Computed values

K$_{2}$SrH$_{2}$Br$_{2}$ (space group #123), at 4 GPa | PBE+D3 | cell volume per atom: 26.3 A^3/atom
alpha-Al$_{2}$O$_{3}$ (space group #167), at 12 GPa | PBEsol | cell volume per atom: 8.2 A^3/atom [expt.: Al2O3 (R-3c) at ambient pressure: volume = 8.47 Å³/atom (diffraction)]
HfAu$_{2}$ (space group #139) | PBEsol | cell volume per atom: 17.9 A^3/atom
HfSnS$_{4}$ (space group #164) | PBE+D3(BJ) | cell volume per atom: 22.1 A^3/atom
Fe$_{3}$NiB$_{4}$ (space group #8), under uniaxial strain of +0.5% in the [100] direction | MACE-MPA-0 (machine-learned potential) | cell volume per atom: 7.9 A^3/atom
CdHg$_{2}$ (space group #191) | CHGNet 0.3.0 (machine-learned potential) | cell volume per atom: 25.2 A^3/atom
NbZrO$_{4}$ (space group #123), under uniaxial strain of +2.4% in the [110] direction | PBEsol | cell volume per atom: 10.6 A^3/atom
rock-salt CrN | r²SCAN+rVV10 (remark: not the ground state; doubtful) | cell volume per atom: 9.1 A^3/atom [expt.: volume = 8.92 Å³/atom (diffraction)]
Cu2GaAlO4 (space group P-3m1) | PW91 | cell volume per atom: 10.9 A^3/atom
PdCd$_{3}$ (space group #221), under uniaxial strain of -1.5% in the [001] direction | PW91 | cell volume per atom: 19.3 A^3/atom
CaSnO$_{2}$ (space group #160) | MACE-MPA-0 (machine-learned potential) | cell volume per atom: 17.2 A^3/atom
B11 TiAg | PET-OMat-S (machine-learned potential) | cell volume per atom: 17.5 A^3/atom [expt.: TiAg (P4/mmm): volume = 17.17 Å³/atom (diffraction)]
HfZr$_{2}$Ti$_{3}$N$_{6}$ (space group #12), biaxially strained by -1% in the (001) plane | PET-OMat-S (machine-learned potential) | cell volume per atom: 10.8 A^3/atom
ordered Sn$_{0.2}$Ge$_{0.8}$Te (space group #139) | PBEsol | cell volume per atom: 28.1 A^3/atom
NbP (space group #109), biaxially strained by -3% in the (001) plane | revPBE | cell volume per atom: 15.6 A^3/atom
AlSb (space group F-43m), -0.8% uniaxial strain along [110] | PET-MAD-S 1.6 (machine-learned potential) | cell volume per atom: 29.5 A^3/atom [expt.: unstrained AlSb (F-43m): volume = 28.86 Å³/atom (diffraction)]
HfTi$_{2}$V$_{2}$N$_{5}$ (space group #160), biaxially strained by -0.8% in the (0001) plane | SevenNet-l3i5 (machine-learned potential) | cell volume per atom: 9.6 A^3/atom
WReS$_{2}$Se$_{2}$ (space group #6), biaxially strained by +1.5% in the (001) plane | LDA | cell volume per atom: 18.3 A^3/atom
wurtzite ZnO, at 4 GPa | PBEsol | cell volume per atom: 11.6 A^3/atom [expt.: ZnO (P63mc) at ambient pressure: volume = 11.90 Å³/atom (293 K, diffraction)]
SnSbF (space group #187) | PBE+D3(BJ) | cell volume per atom: 20.3 A^3/atom
Hf2Ta3NbC6 (space group Pm), -2% biaxial strain in the (001) plane | PBEsol | cell volume per atom: 11.0 A^3/atom
ordered W$_{0.75}$Mo$_{0.25}$SSe (space group #8), biaxially strained by -0.8% in the (100) plane | SevenNet-l3i5+D3(BJ) (machine-learned potential) | cell volume per atom: 18.3 A^3/atom
double perovskite Ba$_{2}$ScTaO$_{6}$, ordered P4/mmm structure with 100% unlike-atom pairs | PBEsol | cell volume per atom: 13.8 A^3/atom
Sc$_{2}$Ga (space group #194) | PET-MAD-S 1.6 (machine-learned potential) | cell volume per atom: 20.3 A^3/atom